[LDA] CCl3F3Ge [C2/m, No. 12]: formation energy per atom = -1.39 eV per atom
[PBEsol] Pb3S2Te [P-3m1, No. 164], ordered P-3m1 structure with 17% unlike-atom pairs: formation energy per atom = -0.48 eV per atom
[r²SCAN] MgPd4Zn2Ga [Cmmm]: formation energy per atom = -0.65 eV per atom
[MACE-MPA-0 (machine-learned potential)] CaCu5-type LaCo5: formation energy per atom = -0.01 eV per atom
[vdW-DF3-opt1] CaLaGaSn [Amm2, No. 38]: formation energy per atom = -0.70 eV per atom
[r²SCAN] BaMg2Cd3 [P4/mmm, No. 123]: formation energy per atom = -0.17 eV per atom
[MACE-MPA-0+D3(BJ) (machine-learned potential)] RbTlHg2Sb2 [P-3m1, No. 164]: formation energy per atom = -0.15 eV per atom
[revTPSS] Sn2Pb3Si3 [Amm2, No. 38]: formation energy per atom = 0.40 eV per atom
[RPA@r2SCAN] LaAu [P63/mmc, No. 194]: formation energy per atom = -0.59 eV per atom
[rev-vdW-DF2] Co2CuAl4 [C2/m, No. 12] (remark: doubtful: it includes the strain energy of another functional's geometry): formation energy per atom = -0.18 eV per atom
[rSCAN] Bi2Sn3Sb6 [R3m, No. 160] (remark: doubtful: it includes the strain energy of another functional's geometry): formation energy per atom = 0.03 eV per atom
[mBEEF] CdOsBr6 [R-3, No. 148] (remark: doubtful: it includes the strain energy of another functional's geometry): formation energy per atom = -0.38 eV per atom
[SevenNet-0 (machine-learned potential)] La2PbZrO6 [R3, No. 146]: formation energy per atom = -2.94 eV per atom
[PET-OMAD-S (machine-learned potential)] MgMoN2 [P3m1, No. 156], ordered P3m1 structure with 25% unlike-atom pairs: formation energy per atom = -0.66 eV per atom
[PBEsol] SrAgZn [P-62m, No. 189]: formation energy per atom = -0.19 eV per atom
[PBEsol] RbCrTe2O8 [P-3, No. 147]: formation energy per atom = -1.24 eV per atom
[PBEsol] V6O [P-31m, No. 162]: formation energy per atom = -0.47 eV per atom
[HSE06] Hf2CrZn [P4/mmm, No. 123]: formation energy per atom = 0.18 eV per atom
[PBEsol] Cs4CuHgAs2 [C2/m, No. 12]: formation energy per atom = -0.28 eV per atom
[MACE-MPA-0 (machine-learned potential)] YTaN2 [P3m1, No. 156], ordered P3m1 structure with 38% unlike-atom pairs: formation energy per atom = -1.42 eV per atom
[PBEsol] Sn2Cd2SeTe3 [C2/m, No. 12]: formation energy per atom = -0.32 eV per atom
[SOGGA] Ti2Ta2CoAl7 [Imm2, No. 44] (remark: doubtful: it includes the strain energy of another functional's geometry): formation energy per atom = -0.32 eV per atom
[PET-MAD-S 1.6 (machine-learned potential)] Mo3Ru3Ga2 [R3m, No. 160]: formation energy per atom = -0.17 eV per atom
[PBEsol] Ni6AlTe2 [I4mm, No. 107]: formation energy per atom = -0.31 eV per atom
[PET-OMat-S (machine-learned potential)] Cs2TiBr4I2 [Immm, No. 71]: formation energy per atom = -1.54 eV per atom
[r²SCAN] In5AuSb6 [C222, No. 21]: formation energy per atom = -0.14 eV per atom
[r²SCAN] NaCrSe2 [R-3m, No. 166]: formation energy per atom = -1.11 eV per atom
[LDA] ZrTiMoPd [P4mm, No. 99] (remark: doubtful: it includes the strain energy of another functional's geometry): formation energy per atom = -0.40 eV per atom
[WC] CoNi2Al3 [P4/mmm, No. 123] (remark: doubtful: it includes the strain energy of another functional's geometry): formation energy per atom = -0.64 eV per atom
[r²SCAN] CsBe4As3 [P4/mmm, No. 123]: formation energy per atom = -0.36 eV per atom
[PBEsol] LiAgPbSe2 [P2/c]: formation energy per atom = -0.51 eV per atom
[r²SCAN] Cr3Ga [Pm-3n, No. 223]: formation energy per atom = 0.15 eV per atom; vs observed: formation enthalpy = -47.2 kJ/mol (powder, 298 K, direct synthesis calorimetry)